DFT results

Q: What does rVV10 give for Mo3WS8 in Imm2?
A: The formation energy per atom is -0.95 eV/atom.

Q: What does PBEsol+SOC give for a (111)-oriented film of Mn$_3$Sb (approximately 9 Å thick, with Ni on the outermost Mn sites)?
A: The calculated band gap is 0.00 eV.

Task: estimate the HSE06 result for Ni substituting for Al (site 1 of 3) in Al3B3P4As2 in Cm (1 in 6).
Answer: calculated HOMO-LUMO gap 0.000 eV

Task: estimate the PET-OMat-S (machine-learned potential) result for the neutral point defect V$_{\mathrm{Te}}$ (next to 4 Sc) in SrSc$_2$Te$_4$ in P2$_1$/m (28-atom supercell, referenced to the pure elements).
Answer: E$_{form}$ 3.06 eV

Task: estimate the r2SCAN result for Cs$_4$Al$_4$AsTe$_7$ in P1 (middle dopant pair).
Answer: total spin moment per cell 2 Bohr magnetons, largest local spin magnetic moment μ$_{spin}$ 0.410 Bohr magnetons and energy change ΔE on forming the pair from isolated defects 0.032 eV

Task: estimate the r2SCAN result for the neutral point defect Pd$_{\mathrm{Mg}}$ in MgPd$_2$Ga in Fm$\bar{3}$m (32 atoms/cell).
Answer: mean density of states in a window of roughly ±0.4 eV centred on E$_F$ 0.383 states/eV per atom

Q: What does r2SCAN give for the Rh$_8$Ni(1 1 0) surface in I4/mmm (16.9 Å thick film)?
A: The surface energy per unit area is 2.58 J m⁻².

Task: estimate the r2SCAN result for the V$_2$MoPd(1 1 0) surface in P4/mmm (10.8 Å thick film).
Answer: workfunction 4.55 eV

Q: What does r2SCAN give for the neutral point defect V$_{\mathrm{Zn}}$ in CoPd$_6$Zn in P4/mmm (32-atom supercell, referenced to the pure elements)?
A: The E$_{form}$ is 2.47 eV.

Q: What does HSE06 give for the SrMgPdAg(11$\bar{2}$0) surface in R3m (9.2 Å thick film) (remark: doubtful)?
A: The mean density of states in a window of roughly ±0.2 eV centred on E$_F$ is 0.412 states/eV per atom.

Q: What does r2SCAN give for Sc$_3$P$_2$ in Pnma?
A: The cell length a is 6.944 Å, the unit cell dimension b is 3.774 Å and the cell parameter along the c axis is 14.43 Å.

As measured, Ru2CeGe2 (I4/mmm) has a = 4.269, c = 10.048 Å (polycrystal, X-ray diffraction).
Q: What does PBEsol give for tetragonal Ru2CeGe2 in I4/mmm?
A: The cell length a is 4.224 Å and the cell parameter along the c axis is 9.878 Å.

Task: estimate the LDA result for the point defect Mg$_{\mathrm{Sc}}$ in NiAs-type scandium monotelluride in P6$_3$/mmc (x_Mg = 25%).
Answer: mean density of states in a window of roughly ±0.4 eV centred on E$_F$ 0.659 states/eV per atom

Task: estimate the r2SCAN+rVV10 result for the CrRh$_2$(0001) surface in P6$_3$/mmc (19.1 Å thick film).
Answer: workfunction 4.58 eV

Q: What does r2SCAN give for a neutral O vacancy in Sr5Cu2O8 in I4/mmm (45-atom cell) (remark: doubtful: the moment doesn't fit the electron count, so bands are partly filled on this k-mesh)?
A: The total spin moment per cell is 1.778 Bohr magnetons and the largest local spin magnetic moment μ$_{spin}$ is 0.477 Bohr magnetons.

When YNi2B2C (I4/mmm) is measured, a = 3.526 Å (298 K).
Task: estimate the r2SCAN result for YNi$_2$B$_2$C (yttrium nickel borocarbide) in I4/mmm.
Answer: cell length a 3.523 Å, cell parameter along the c axis 10.38 Å, crystallographic density D$_x$ 6.181 g/cm3, ⟨d$_{NN}$⟩ 1.855 Å and closest atom–atom distance 1.494 Å

Task: estimate the PET-MAD-S 1.6 (machine-learned potential) result for a neutral C vacancy (next to 3 Ta and 3 Ti) in TiTa5Al2C4 in P-3m1 (48-atom cell, from the pure elements).
Answer: E$_{form}$ 1.85 eV

Task: estimate the r2SCAN result for the (100) surface of NiSn4 in P4/nbm (6.3 Å film) (remark: doubtful).
Answer: mean density of states in a window of roughly ±0.2 eV centred on E$_F$ 0.301 states/eV per atom

Q: What does r2SCAN give for FeCoNi$_4$ in Pm?
A: The cell volume per atom is 10.8 Å³ per atom.

Task: estimate the r2SCAN result for iodine incorporated on the sulfur sublattice (site 1 of 2) in ZnCu2GeS2Se2 in Pmn21 (25% I).
Answer: cell length a 7.825 Å, unit cell dimension b 6.862 Å, cell parameter along the c axis 6.465 Å, average nearest-neighbor distance at the 4-coordinate dopant site 2.767 Å and lattice volume change on a per-atom basis 7.933 %

Q: What does rVV10 give for a sheet of Bi2Sb4Se3Te6 in Cm (1 layer)?
A: The cleaving energy is 0.42 J m⁻².

Q: What does LDA give for the point defect Te$_{\mathrm{Bi}}$ in Cs$_2$AuBi in Cmcm (1/8 substitution) (remark: doubtful: it includes the strain energy of another functional's geometry)?
A: The substitution energy E$_{sub}$ is -0.41 eV.

Q: What does r2SCAN give for the point defect I$_{\mathrm{Se}}$ (site 1 of 3) in PdGeSe$_3$ in C2/m (1/18 substitution) (remark: doubtful: it includes the strain energy of another functional's geometry)?
A: The substitution energy E$_{sub}$ is 1.10 eV.

Task: estimate the r2SCAN result for Ag$_4$Hg$_2$Sn$_2$SOTe$_6$ in Cm.
Answer: cell volume per atom 30.6 Å³ per atom

Q: What does HSE06 give for N substituting for O (site 2 of 3) in ZnTa2O6 in Imm2 (1 in 24)?
A: The calculated HOMO-LUMO gap is 1.878 eV, the total spin moment per cell is 1 Bohr magnetons and the largest local spin magnetic moment μ$_{spin}$ is 0.668 Bohr magnetons.

Q: What does MS-B86bl give for the neutral point defect Pt$_{\mathrm{Si}}$ in PtGaSi in P4/nmm (24-atom supercell, referenced to the pure elements) (remark: doubtful: it includes the strain energy of another functional's geometry)?
A: The E$_{form}$ is 0.97 eV.

Q: What does PBEsol give for the (100) surface of Mg2CdZnSe4 in I-42m (14.8 Å film)?
A: The surface energy per unit area is 1.06 J m⁻².

Q: What does HSE06 give for the neutral point defect V$_{\mathrm{Cu}}$ in CsSc$_3$Cu$_2$Te$_6$ in C2/m (36 atoms/cell)?
A: The calculated largest gap near E$_F$ is 0.810 eV and the calculated HOMO-LUMO gap is 0.000 eV.

Q: What does rMS-RPBEl give for SrAg$_2$InGa in Imm2 (remark: doubtful: it includes the strain energy of another functional's geometry)?
A: The formation energy per atom is -0.33 eV/atom.

Task: estimate the r2SCAN result for the point defect Cu$_{\mathrm{Ni}}$ in half-Heusler TiNiSb (1/8 substitution).
Answer: mean density of states in a window of roughly ±0.4 eV centred on E$_F$ 1.135 states/eV per atom

Q: What does LDA give for the (010) surface of TiSiGe in Fdd2 (8.6 Å film) (remark: doubtful: it includes the strain energy of another functional's geometry)?
A: The surface energy per unit area is 2.08 J m⁻².

Q: What does LDA give for the Ta$_4$Al$_2$CN(11$\bar{2}$0) surface in P$\bar{3}$m1 (4.5 Å thick film)?
A: The mean density of states in a window of roughly ±0.2 eV centred on E$_F$ is 0.503 states/eV per atom.